When Ba2OsH6 in Fm-3m is calculated with G0W0 with the Bethe-Salpeter equation (from r²SCAN) (remark: estimated for the indirect exciton, with the direct one at 2.80 eV), the calculated optical energy gap from BSE on top of G0W0 is 2.53 eV.

We ran G0W0 with the Bethe-Salpeter equation (from r²SCAN) on SnGeO3 in R-3 (remark: estimated for the indirect exciton, with the direct one at 4.40 eV) and found that its calculated optical energy gap from BSE on top of G0W0 is 3.50 eV.

We ran G0W0 with the Wannier-Mott model (from r²SCAN) on MgCdSiSe4 in I-4 (remark: estimated for the indirect exciton, with the direct one at 3.39 eV, and with the binding by the Wannier-Mott model) and found that its calculated optical energy gap from BSE on top of G0W0 is 3.29 eV.

We ran G0W0 with the Wannier-Mott model (from r²SCAN) on TlBiO2 in P2/c, no. 13 (remark: estimated for the indirect exciton, with the direct one at 2.07 eV, and with the binding by the Wannier-Mott model) and found that its calculated optical energy gap from BSE on top of G0W0 is 1.91 eV.

We ran G0W0 with the Bethe-Salpeter equation (from r²SCAN) on Li2ZnCl4 in I-42m, no. 121 and found that its calculated optical energy gap from BSE on top of G0W0 is 6.97 eV, its lowest G₀W₀-BSE excitation energy at Q = 0 is 6.97 eV and its calculated excitonic binding energy entering the optical bandgap is 1.24 eV.

Measurements on LiSi2N3 (Cmc21) find an optical gap of 6.4 eV (the energy of exciton creation, at an unstated temperature, by diffuse reflectance). We ran G0W0 with the Bethe-Salpeter equation (from r²SCAN) on LiSi2N3 in Cmc21 (remark: estimated for the indirect exciton, with the direct one at 7.24 eV) and found that its calculated optical energy gap from BSE on top of G0W0 is 6.79 eV.